Calculated properties

CdZnSe2 (P3m1), constrained to the CdZnS2 lattice | HSE06@PBE | computed band gap 1.89 eV; vs experiment: unstrained CdZnSe2 (alloy, F-43m): band gap 2.1 eV (experimental value quoted from Adachi's 2009 compilation)
YSbI6 (R3) | vdW-DF-cx | computed band gap 2.49 eV
Ca4P2O (I4/mmm), +1.12% shear strain between [001] and [110] | HSE06@PBE | computed band gap 2.20 eV
AgLi2F3 (I4/mmm), constrained to the NaLi2F3 lattice | DFT (PBE) | ⟨d_NN⟩ 1.944 Å | average of the 6 shortest interatomic distances from the Ag site 2.241 Å
CdZnSSe (P3m1) | HSE06@PBE | computed band gap 2.29 eV; vs experiment: Cd0.5Zn0.5S0.5Se0.5 (wurtzite, P63mc): band gap 2.43 eV (film, 300 K, optical transmission)
Mg4ZnO5 (I4/m), -1% biaxial strain in the (001) plane | DFT (PBEsol) | unit-cell parameter a 6.612 Å | c lattice constant 4.252 Å | ρ_calc 4.334 g/cm3 | ⟨d_NN⟩ 2.080 Å | minimum first-shell distance around Zn 2.121 Å | largest Zn–ligand distance in the first coordination shell 2.126 Å
MnFe2O3 (Cmmm) | PBE+U | highest spin moment of any atom 4.610 μB
CdZnW2O8 (P2), +3% shear strain between [001] and [010] | MACE-MPA-0 (machine-learned potential) | strain energy 1.996 meV per atom | tangential stress 1.708 GPa
Ge3Si3N8 (R3), +0.75% uniaxial strain along [0001] | PBE0@PBE | computed band gap 4.97 eV
WSeTe (P-6m2) | DFT (PBE) (remark: doubtful: it includes the strain energy of another functional's geometry) | E_form -0.20 eV/atom
CrSe2 (P63/mmc) | rev-vdW-DF2 | ρ_calc 6.187 g/cm3 | ⟨d_NN⟩ 2.424 Å | unit-cell parameter a 3.195 Å | c lattice constant 12.75 Å | smallest separation between any chromium atom and another atom 2.424 Å
RuNiSi2 (P21) | r2SCAN meta-GGA | atomic volume 12.0 Å^3/atom
SrMn4O9 (Pmmn) | PBE+U | computed lowest unoccupied minus highest occupied band energy on the Brillouin-zone sampling grid (can exceed the band gap, 0 if smaller than 0.1 eV) 0.00 eV
tetragonal Ruddlesden-Popper Sr3Hf2O7 (I4/mmm), -0.8% biaxial strain in the (001) plane | r2SCAN meta-GGA | hole effective mass (harmonic mean over directions) 1.437 m_e | strain energy 1.976 meV per atom | average in-plane stress (tensile positive) -2.747 GPa
InGa2P3 (I-4m2), under uniaxial strain of -2.4% in the [100] direction | r2SCAN meta-GGA | atomic volume 21.7 Å^3/atom
2H-tungsten diselenide (P63/mmc), at 1.5 GPa | r2SCAN meta-GGA | computed smallest direct gap 1.727 eV; vs experiment: WSe2 (P63/mmc) at ambient pressure: smallest direct gap 1.69 eV (0 K, reflectance of the A exciton)